Relaxed structures from a DFT study of P on Mo's site in MoSe2 (P63/mmc)

They can include metastable forms and reference structures, such as a clean host or a free molecule. Learned potentials proposed many of the starting structures, and made any amorphous part.

A periodic cell (Mo17PSe36, charge -2, atomic moments summing to 0.8 μB), relaxed in r2SCAN+rVV10 with forces of up to 0.11 eV/Å left:
54
Lattice="9.916 0 0 4.958 8.5875 0 0 0 13.0926" pbc="T T T"
Se 9.879 3.937 1.549
Se 1.729 0.871 1.551
Se 4.988 0.956 1.597
Se 3.313 3.821 1.605
Se 6.621 3.795 1.647
Se 4.944 6.692 1.648
Se 8.299 6.71 1.587
Se 11.585 6.708 1.608
Se 8.332 0.991 1.819
P 10.537 2.273 3.169
Mo 3.343 1.885 3.258
Mo 6.556 1.884 3.32
Mo 4.959 4.765 3.278
Mo 8.252 4.847 3.26
Mo 11.56 4.806 3.259
Mo 6.663 7.583 3.263
Mo 9.927 7.645 3.281
Mo 13.181 7.595 3.325
Se 1.655 0.895 4.898
Se 3.294 3.811 4.924
Se 6.627 3.823 4.921
Se 9.861 3.855 4.905
Se 4.971 6.679 4.926
Se 8.291 6.699 4.949
Se 4.936 0.949 4.974
Se 8.154 0.883 5.05
Se 11.55 6.66 4.966
Se 6.615 1.908 8.145
Se 13.223 7.638 8.142
Se 3.305 1.909 8.151
Se 9.916 1.909 8.151
Se 4.96 4.773 8.154
Se 8.265 4.77 8.153
Se 11.568 4.768 8.152
Se 6.609 7.634 8.154
Se 9.916 7.636 8.153
Mo 1.657 0.957 9.813
Mo 4.966 0.962 9.813
Mo 8.265 0.955 9.808
Mo 3.311 3.819 9.812
Mo 6.616 3.816 9.815
Mo 9.919 3.822 9.815
Mo 4.957 6.687 9.817
Mo 8.266 6.682 9.813
Mo 11.578 6.684 9.809
Se 3.307 1.909 11.472
Se 6.618 1.903 11.48
Se 9.914 1.907 11.474
Se 4.959 4.772 11.475
Se 8.262 4.771 11.473
Se 11.573 4.772 11.47
Se 6.61 7.635 11.474
Se 9.921 7.633 11.469
Se 13.219 7.641 11.478

A periodic cell (Mo17PSe36, charge +1), relaxed in HSE06 with forces of up to 0.12 eV/Å left:
54
Lattice="9.916 0 0 4.958 8.5875 0 0 0 13.0926" pbc="T T T"
Se 1.746 0.863 1.557
Se 4.994 0.954 1.619
Se 3.344 3.839 1.598
Se 9.883 3.95 1.559
Se 8.319 6.716 1.587
Se 11.585 6.714 1.626
Se 6.619 3.788 1.663
Se 4.934 6.694 1.662
Se 8.442 1.054 2.092
P 10.59 2.299 3.083
Mo 3.346 1.93 3.249
Mo 11.606 4.788 3.248
Mo 8.25 4.851 3.245
Mo 6.667 7.576 3.242
Mo 4.969 4.774 3.277
Mo 9.918 7.641 3.285
Mo 6.499 1.896 3.363
Mo 13.158 7.541 3.367
Se 1.594 0.9 4.798
Se 9.842 3.799 4.804
Se 3.312 3.821 4.914
Se 6.628 3.851 4.92
Se 4.995 6.67 4.922
Se 8.282 6.696 4.927
Se 4.869 0.941 4.983
Se 8.111 0.865 5.01
Se 11.511 6.607 4.977
Se 3.3 1.909 8.177
Se 6.615 1.905 8.171
Se 9.919 1.911 8.179
Se 4.958 4.771 8.176
Se 8.268 4.77 8.178
Se 11.567 4.766 8.178
Se 6.61 7.638 8.179
Se 9.915 7.634 8.178
Se 13.221 7.637 8.172
Mo 1.655 0.961 9.816
Mo 4.964 0.96 9.807
Mo 8.268 0.958 9.808
Mo 3.31 3.821 9.81
Mo 6.616 3.818 9.807
Mo 9.921 3.819 9.816
Mo 4.961 6.685 9.809
Mo 8.268 6.684 9.812
Mo 11.575 6.684 9.808
Se 3.309 1.91 11.445
Se 6.614 1.906 11.446
Se 4.962 4.771 11.444
Se 8.26 4.77 11.445
Se 11.573 4.773 11.445
Se 6.609 7.633 11.446
Se 9.92 7.636 11.442
Se 13.221 7.638 11.446
Se 9.911 1.906 11.45

A periodic cell (Mo17PSe36, charge -1, net moment 2 μB), relaxed in HSE06:
54
Lattice="9.916 0 0 4.958 8.5875 0 0 0 13.0926" pbc="T T T"
Se 1.714 0.885 1.597
Se 4.957 0.95 1.619
Se 3.329 3.832 1.623
Se 9.882 3.911 1.6
Se 8.303 6.708 1.581
Se 11.561 6.679 1.624
Se 8.227 0.927 1.696
Se 6.635 3.794 1.665
Se 4.95 6.708 1.665
P 10.541 2.271 3.226
Mo 3.337 1.916 3.264
Mo 6.547 1.868 3.291
Mo 4.972 4.775 3.274
Mo 11.587 4.787 3.265
Mo 8.255 4.87 3.267
Mo 6.691 7.576 3.268
Mo 9.912 7.635 3.275
Mo 13.155 7.595 3.289
Se 1.686 0.894 4.906
Se 4.934 0.947 4.934
Se 8.172 0.897 4.942
Se 3.32 3.826 4.912
Se 6.637 3.805 4.891
Se 9.876 3.877 4.906
Se 4.959 6.704 4.889
Se 11.549 6.661 4.929
Se 8.298 6.703 4.958
Se 3.306 1.91 8.182
Se 6.614 1.908 8.178
Se 9.916 1.909 8.181
Se 4.961 4.773 8.183
Se 8.266 4.771 8.183
Se 11.57 4.77 8.182
Se 6.61 7.635 8.184
Se 9.918 7.636 8.184
Se 13.223 7.637 8.177
Mo 1.657 0.959 9.819
Mo 4.965 0.962 9.819
Mo 8.266 0.957 9.817
Mo 3.311 3.821 9.819
Mo 6.617 3.818 9.819
Mo 9.921 3.821 9.82
Mo 4.961 6.686 9.82
Mo 8.268 6.684 9.819
Mo 11.577 6.684 9.818
Se 3.306 1.91 11.456
Se 6.616 1.906 11.46
Se 9.915 1.908 11.457
Se 4.961 4.772 11.456
Se 8.264 4.77 11.455
Se 11.571 4.771 11.455
Se 6.611 7.636 11.455
Se 9.92 7.635 11.453
Se 13.222 7.638 11.459

A periodic cell (Mo17PSe36, charge -1), relaxed in HSE06 with forces of up to 0.14 eV/Å left:
54
Lattice="9.916 0 0 4.958 8.5875 0 0 0 13.0926" pbc="T T T"
Se 1.746 0.861 1.534
Se 9.879 3.952 1.535
Se 5.017 0.959 1.628
Se 3.324 3.829 1.603
Se 8.313 6.713 1.586
Se 11.604 6.732 1.636
Se 6.613 3.78 1.657
Se 4.924 6.696 1.657
Se 8.497 1.089 2.114
P 10.566 2.286 3.062
Mo 3.344 1.904 3.235
Mo 8.241 4.836 3.224
Mo 11.578 4.8 3.234
Mo 6.652 7.578 3.223
Mo 4.963 4.769 3.263
Mo 9.921 7.64 3.279
Mo 6.545 1.905 3.363
Mo 13.192 7.577 3.368
Se 1.556 0.907 4.758
Se 9.824 3.755 4.761
Se 3.296 3.813 4.885
Se 6.623 3.852 4.903
Se 4.995 6.666 4.906
Se 8.278 6.691 4.901
Se 4.904 0.946 4.959
Se 11.53 6.633 4.952
Se 8.074 0.841 5.141
Se 3.303 1.909 8.18
Se 6.611 1.914 8.176
Se 9.919 1.91 8.179
Se 4.96 4.772 8.184
Se 8.266 4.771 8.185
Se 11.567 4.768 8.181
Se 6.612 7.635 8.186
Se 9.915 7.634 8.182
Se 13.226 7.632 8.175
Mo 1.657 0.959 9.822
Mo 4.964 0.961 9.816
Mo 8.266 0.957 9.809
Mo 3.31 3.821 9.817
Mo 6.615 3.818 9.823
Mo 9.921 3.819 9.822
Mo 4.96 6.683 9.823
Mo 8.269 6.684 9.824
Mo 11.576 6.685 9.815
Se 3.309 1.91 11.454
Se 6.617 1.904 11.457
Se 9.911 1.905 11.455
Se 4.959 4.771 11.458
Se 8.264 4.769 11.457
Se 11.572 4.774 11.453
Se 6.61 7.635 11.458
Se 9.923 7.637 11.454
Se 13.22 7.641 11.456

A periodic cell (Mo17PSe36, charge +1, net moment 2 μB), relaxed in DD-RSH-CAM:
54
Lattice="9.916 0 0 4.958 8.5875 0 0 0 13.0926" pbc="T T T"
Se 1.753 0.861 1.547
Se 4.999 0.955 1.633
Se 3.341 3.839 1.607
Se 9.884 3.956 1.55
Se 8.319 6.715 1.585
Se 11.589 6.72 1.637
Se 6.617 3.782 1.669
Se 4.929 6.699 1.67
Se 8.451 1.064 2.1
P 10.599 2.302 3.087
Mo 8.243 4.848 3.248
Mo 6.666 7.575 3.246
Mo 3.345 1.928 3.256
Mo 4.973 4.774 3.283
Mo 11.602 4.791 3.255
Mo 9.915 7.637 3.293
Mo 6.509 1.897 3.379
Mo 13.161 7.548 3.381
Se 1.59 0.904 4.81
Se 9.838 3.784 4.81
Se 3.31 3.821 4.919
Se 6.624 3.845 4.932
Se 4.989 6.67 4.932
Se 8.278 6.691 4.939
Se 4.871 0.94 4.988
Se 8.116 0.864 5.037
Se 11.508 6.611 4.982
Se 3.3 1.909 8.168
Se 6.614 1.905 8.165
Se 9.918 1.91 8.17
Se 4.958 4.771 8.169
Se 8.268 4.77 8.171
Se 11.566 4.766 8.168
Se 6.61 7.637 8.171
Se 9.914 7.633 8.17
Se 13.221 7.637 8.165
Mo 1.655 0.96 9.808
Mo 4.963 0.961 9.8
Mo 8.268 0.958 9.801
Mo 3.31 3.821 9.802
Mo 6.617 3.818 9.801
Mo 9.921 3.819 9.808
Mo 4.961 6.686 9.803
Mo 8.268 6.684 9.805
Mo 11.575 6.684 9.8
Se 3.308 1.91 11.438
Se 6.614 1.906 11.44
Se 9.911 1.906 11.443
Se 4.96 4.771 11.437
Se 8.26 4.769 11.439
Se 11.573 4.773 11.438
Se 6.608 7.633 11.44
Se 9.921 7.636 11.435
Se 13.22 7.637 11.44

A periodic cell (Mo17PSe36, net moment 1 μB), relaxed in DD-RSH-CAM:
54
Lattice="9.916 0 0 4.958 8.5875 0 0 0 13.0926" pbc="T T T"
Se 1.75 0.86 1.525
Se 9.886 3.963 1.527
Se 5.01 0.956 1.628
Se 3.341 3.836 1.591
Se 8.318 6.718 1.554
Se 11.594 6.728 1.63
Se 6.625 3.771 1.668
Se 4.926 6.698 1.655
Se 8.46 1.059 2.064
P 10.572 2.297 3.048
Mo 3.344 1.92 3.23
Mo 11.6 4.798 3.229
Mo 8.242 4.87 3.229
Mo 6.667 7.56 3.224
Mo 4.972 4.773 3.269
Mo 9.907 7.634 3.279
Mo 6.532 1.885 3.374
Mo 13.176 7.568 3.362
Se 1.571 0.903 4.77
Se 9.842 3.786 4.778
Se 3.304 3.816 4.89
Se 6.631 3.843 4.913
Se 4.989 6.672 4.912
Se 8.279 6.697 4.933
Se 4.874 0.94 4.964
Se 11.521 6.622 4.956
Se 8.077 0.846 5.091
Se 3.302 1.91 8.184
Se 6.609 1.912 8.18
Se 9.918 1.91 8.182
Se 4.96 4.772 8.187
Se 8.267 4.771 8.188
Se 11.567 4.767 8.185
Se 6.611 7.635 8.188
Se 9.915 7.634 8.187
Se 13.224 7.631 8.181
Mo 1.656 0.96 9.824
Mo 4.964 0.962 9.82
Mo 8.267 0.958 9.813
Mo 3.311 3.821 9.821
Mo 6.615 3.819 9.823
Mo 9.921 3.819 9.824
Mo 4.962 6.683 9.825
Mo 8.269 6.684 9.825
Mo 11.576 6.684 9.819
Se 3.308 1.91 11.457
Se 6.616 1.904 11.459
Se 9.91 1.905 11.458
Se 4.96 4.77 11.459
Se 8.263 4.768 11.457
Se 11.572 4.773 11.456
Se 6.61 7.635 11.459
Se 9.922 7.636 11.455
Se 13.22 7.64 11.458

A periodic cell (Mo17PSe36, charge -2, net moment 1 μB), relaxed in DD-RSH-CAM:
54
Lattice="9.916 0 0 4.958 8.5875 0 0 0 13.0926" pbc="T T T"
Se 1.715 0.885 1.596
Se 4.963 0.957 1.609
Se 3.315 3.824 1.632
Se 9.886 3.916 1.597
Se 8.307 6.712 1.606
Se 11.572 6.686 1.619
Se 8.257 0.949 1.714
Se 6.633 3.805 1.662
Se 4.958 6.699 1.663
P 10.532 2.269 3.246
Mo 3.34 1.895 3.267
Mo 6.556 1.877 3.283
Mo 4.965 4.77 3.273
Mo 11.568 4.801 3.269
Mo 8.267 4.854 3.268
Mo 6.68 7.593 3.269
Mo 9.934 7.649 3.274
Mo 13.173 7.599 3.287
Se 1.698 0.892 4.92
Se 8.209 0.917 4.918
Se 4.95 0.954 4.94
Se 3.31 3.821 4.907
Se 6.635 3.812 4.886
Se 9.88 3.891 4.923
Se 4.966 6.695 4.889
Se 8.306 6.707 4.934
Se 11.562 6.673 4.933
Se 3.313 1.914 8.178
Se 6.621 1.909 8.172
Se 9.922 1.913 8.177
Se 4.967 4.777 8.18
Se 8.271 4.775 8.178
Se 11.575 4.774 8.178
Se 6.616 7.638 8.179
Se 9.924 7.641 8.18
Se 13.228 7.643 8.17
Mo 1.664 0.962 9.817
Mo 4.971 0.966 9.819
Mo 8.271 0.96 9.816
Mo 3.316 3.825 9.817
Mo 6.624 3.82 9.818
Mo 9.926 3.826 9.819
Mo 4.966 6.691 9.819
Mo 8.273 6.687 9.818
Mo 11.584 6.688 9.815
Se 3.312 1.913 11.457
Se 6.623 1.908 11.464
Se 9.921 1.912 11.458
Se 4.967 4.776 11.457
Se 8.27 4.774 11.457
Se 11.578 4.776 11.456
Se 6.617 7.64 11.458
Se 9.927 7.637 11.455
Se 13.227 7.643 11.462

A periodic cell (Mo17PSe36, charge -3), relaxed in DD-RSH-CAM with forces of up to 0.20 eV/Å left:
54
Lattice="9.916 0 0 4.958 8.5875 0 0 0 13.0926" pbc="T T T"
Se 1.696 0.917 1.622
Se 4.972 0.945 1.609
Se 8.223 0.926 1.621
Se 9.909 3.884 1.619
Se 8.277 6.691 1.649
Se 11.567 6.701 1.619
Se 3.289 3.808 1.675
Se 6.611 3.819 1.674
Se 4.96 6.675 1.68
P 9.922 1.922 2.884
Mo 3.374 1.874 3.298
Mo 6.537 1.9 3.3
Mo 4.946 4.759 3.295
Mo 8.255 4.819 3.293
Mo 11.569 4.84 3.297
Mo 6.646 7.596 3.297
Mo 9.927 7.643 3.292
Mo 13.181 7.573 3.306
Se 1.69 0.927 4.908
Se 3.28 3.803 4.914
Se 6.621 3.819 4.912
Se 9.911 3.847 4.899
Se 4.964 6.679 4.917
Se 8.285 6.69 4.932
Se 4.97 0.942 4.971
Se 8.202 0.914 4.955
Se 11.559 6.691 4.965
Se 3.305 1.906 8.145
Se 6.614 1.907 8.144
Se 9.916 1.911 8.146
Se 4.959 4.775 8.142
Se 8.264 4.766 8.145
Se 11.566 4.767 8.145
Se 6.608 7.629 8.147
Se 9.916 7.635 8.149
Se 13.225 7.64 8.142
Mo 1.658 0.957 9.787
Mo 4.963 0.961 9.793
Mo 8.268 0.959 9.79
Mo 3.312 3.82 9.791
Mo 6.611 3.819 9.791
Mo 9.918 3.823 9.793
Mo 4.959 6.681 9.795
Mo 8.267 6.676 9.791
Mo 11.578 6.681 9.786
Se 3.304 1.906 11.431
Se 6.614 1.906 11.435
Se 9.919 1.908 11.432
Se 4.959 4.769 11.438
Se 8.258 4.767 11.433
Se 11.571 4.771 11.43
Se 6.612 7.632 11.429
Se 9.92 7.63 11.429
Se 13.22 7.635 11.431

A periodic cell (Mo17PSe36, charge +1), relaxed in DD-RSH-CAM:
54
Lattice="9.916 0 0 4.958 8.5875 0 0 0 13.0926" pbc="T T T"
Se 1.751 0.857 1.527
Se 9.88 3.981 1.528
Se 5.019 0.961 1.645
Se 3.355 3.838 1.585
Se 8.321 6.727 1.558
Se 11.587 6.717 1.629
Se 6.641 3.765 1.696
Se 4.937 6.681 1.652
Se 8.455 1.028 2.067
P 10.569 2.304 3.035
Mo 3.333 1.943 3.233
Mo 11.614 4.79 3.233
Mo 8.25 4.891 3.245
Mo 6.663 7.55 3.234
Mo 4.976 4.763 3.285
Mo 13.181 7.547 3.346
Mo 9.906 7.636 3.29
Mo 6.521 1.867 3.425
Se 1.541 0.895 4.774
Se 9.852 3.808 4.787
Se 3.304 3.818 4.909
Se 6.649 3.852 4.939
Se 4.988 6.668 4.925
Se 4.827 0.941 4.98
Se 11.528 6.625 4.968
Se 8.28 6.709 4.952
Se 8.077 0.859 5.074
Se 3.302 1.911 8.178
Se 6.611 1.905 8.171
Se 9.918 1.912 8.176
Se 4.959 4.77 8.18
Se 8.269 4.77 8.179
Se 11.566 4.766 8.178
Se 6.609 7.636 8.181
Se 9.915 7.636 8.18
Se 13.225 7.632 8.176
Mo 1.655 0.962 9.816
Mo 4.964 0.963 9.81
Mo 8.267 0.957 9.806
Mo 3.311 3.82 9.813
Mo 6.617 3.817 9.811
Mo 9.921 3.819 9.818
Mo 4.963 6.684 9.817
Mo 8.269 6.683 9.814
Mo 11.575 6.685 9.81
Se 3.309 1.91 11.448
Se 6.616 1.905 11.448
Se 9.909 1.906 11.45
Se 4.962 4.768 11.448
Se 8.26 4.769 11.447
Se 11.572 4.774 11.446
Se 6.611 7.634 11.448
Se 9.921 7.636 11.444
Se 13.22 7.638 11.45

A periodic cell (Mo17PSe36, charge -1, net moment 2 μB), relaxed in DD-RSH-CAM:
54
Lattice="9.916 0 0 4.958 8.5875 0 0 0 13.0926" pbc="T T T"
Se 1.715 0.885 1.593
Se 4.957 0.95 1.617
Se 3.329 3.831 1.622
Se 9.883 3.912 1.596
Se 8.304 6.708 1.579
Se 11.56 6.68 1.622
Se 8.227 0.927 1.694
Se 6.635 3.793 1.664
Se 4.949 6.708 1.664
P 10.539 2.271 3.226
Mo 3.338 1.916 3.264
Mo 6.546 1.867 3.291
Mo 4.972 4.775 3.274
Mo 11.587 4.788 3.265
Mo 8.255 4.87 3.267
Mo 6.691 7.577 3.268
Mo 9.913 7.635 3.275
Mo 13.154 7.595 3.289
Se 1.688 0.894 4.91
Se 4.934 0.947 4.936
Se 8.173 0.897 4.943
Se 3.32 3.826 4.912
Se 6.637 3.805 4.892
Se 9.877 3.878 4.91
Se 4.959 6.704 4.89
Se 11.549 6.661 4.931
Se 8.299 6.703 4.96
Se 3.306 1.91 8.181
Se 6.614 1.907 8.177
Se 9.916 1.909 8.18
Se 4.961 4.773 8.182
Se 8.266 4.771 8.182
Se 11.57 4.77 8.181
Se 6.61 7.635 8.183
Se 9.918 7.636 8.184
Se 13.223 7.637 8.176
Mo 1.657 0.96 9.819
Mo 4.965 0.962 9.819
Mo 8.266 0.957 9.817
Mo 3.311 3.821 9.819
Mo 6.617 3.818 9.819
Mo 9.921 3.821 9.82
Mo 4.961 6.686 9.82
Mo 8.268 6.683 9.819
Mo 11.578 6.684 9.818
Se 3.306 1.91 11.457
Se 6.616 1.906 11.461
Se 9.915 1.907 11.458
Se 4.961 4.772 11.457
Se 8.264 4.77 11.455
Se 11.571 4.771 11.456
Se 6.611 7.636 11.456
Se 9.92 7.634 11.454
Se 13.221 7.638 11.461

A periodic cell (Mo17PSe36, charge -1), relaxed in DD-RSH-CAM with forces of up to 0.13 eV/Å left:
54
Lattice="9.916 0 0 4.958 8.5875 0 0 0 13.0926" pbc="T T T"
Se 1.747 0.861 1.544
Se 9.879 3.953 1.545
Se 5.009 0.957 1.625
Se 3.323 3.828 1.603
Se 8.31 6.711 1.584
Se 11.597 6.726 1.633
Se 6.616 3.782 1.66
Se 4.927 6.698 1.661
Se 8.457 1.065 2.062
P 10.565 2.285 3.087
Mo 3.348 1.907 3.237
Mo 8.241 4.844 3.231
Mo 11.583 4.802 3.237
Mo 6.66 7.574 3.23
Mo 4.96 4.767 3.264
Mo 9.915 7.637 3.278
Mo 6.543 1.898 3.353
Mo 13.183 7.579 3.357
Se 1.588 0.9 4.779
Se 9.834 3.786 4.783
Se 3.298 3.814 4.889
Se 6.624 3.847 4.9
Se 4.99 6.67 4.902
Se 8.28 6.691 4.913
Se 4.909 0.946 4.957
Se 11.532 6.637 4.95
Se 8.085 0.847 5.109
Se 3.303 1.909 8.179
Se 6.611 1.913 8.174
Se 9.919 1.91 8.179
Se 4.961 4.772 8.182
Se 8.266 4.771 8.184
Se 11.567 4.768 8.18
Se 6.611 7.634 8.185
Se 9.914 7.634 8.18
Se 13.225 7.632 8.173
Mo 1.657 0.96 9.821
Mo 4.964 0.961 9.816
Mo 8.266 0.957 9.81
Mo 3.31 3.821 9.817
Mo 6.615 3.818 9.822
Mo 9.921 3.819 9.822
Mo 4.96 6.684 9.822
Mo 8.269 6.684 9.824
Mo 11.576 6.685 9.814
Se 3.309 1.91 11.454
Se 6.616 1.904 11.458
Se 9.91 1.905 11.456
Se 4.959 4.771 11.459
Se 8.263 4.769 11.457
Se 11.573 4.774 11.453
Se 6.61 7.635 11.459
Se 9.923 7.637 11.454
Se 13.219 7.64 11.457
